Calculated properties

- KRbCo<sub>2</sub>O<sub>3</sub> [R-3m, rhombohedral]: CHGNet 0.3.0 (machine-learned potential) (remark: not the ground state) average volume per atom 25.8 Å^3/atom
- Y<sub>2</sub>CH<sub>2</sub> [I-4m2, tetragonal]: DFT (r2SCAN) (remark: without LO-TO splitting) highest-frequency Γ mode without LO–TO splitting 1528 cm^-1
- Hg<sub>2</sub>ZnTe<sub>3</sub> [C2, monoclinic]: DFT (LDA) (remark: doubtful) harmonic mean of the directional hole effective masses 0.495 m_e
- ScAlN<sub>2</sub> [C2/m, monoclinic], -0.8% (010) biaxial strain: CHGNet 0.3.0 (machine-learned potential) energy relative to the unstrained structure 1.498 meV per atom, average in-plane normal stress (+ tensile, − compressive) -3.014 GPa
- MgHf2O5 [Cmcm]: DFT (r2SCAN) (remark: doubtful) harmonic mean of the directional hole effective masses 1.039 m_e
- α-thorium disilicide: PET-OMat-S (machine-learned potential) average volume per atom 20.5 Å^3/atom [lab value: volume 20.35 Å³/atom (diffraction)]
- Na2WO4 [Fd-3m], at 10 GPa: DFT-PBE unit-cell edge length a 8.842 Å, density 5.646 g/cm^3, average nearest-neighbour interatomic distance 1.932 Å, shortest Na–neighbor distance in the first coordination shell 2.284 Å, maximum distance from Na to its first-shell neighbors 2.284 Å, ΔV/V<sub>0</sub> -12.65 % [lab value: Na2WO4 (cubic spinel, Fd-3m) at ambient pressure: a = 9.122 Å (ceramic, 300 K, powder XRD)]
- ZrNbSiGe [Pmm2, orthorhombic]: PET-OMAD-S (machine-learned potential) E<sub>form</sub> -0.50 eV/atom
- CuNi<sub>5</sub>O<sub>8</sub> [R-3m, rhombohedral]: PBE+U total magnetic moment per atom 0.05 μ_B/atom
- WMo<sub>3</sub>S<sub>8</sub> [Pm, monoclinic]: LDA+SOC N(E) within ~0.4 eV of E<sub>F</sub> 0.322 states/eV per atom
- LaPd<sub>2</sub>Si<sub>2</sub> [I4/mmm, tetragonal]: DFT-PBE ρλ figure of merit for c-axis transport 8.500 10⁻¹⁶ Ω m²
- silica [C2, monoclinic], +2% (001) biaxial strain: DFT-PBE unit-cell edge length a 7.817 Å, b-axis length 12.30 Å, lattice parameter c 4.924 Å, density 1.855 g/cm^3, average nearest-neighbour interatomic distance 1.633 Å, shortest O–neighbor distance in the first coordination shell 1.623 Å [lab value: unstrained SiO2 (phase not stated): density 2.65 g/cm³ (crystalline)]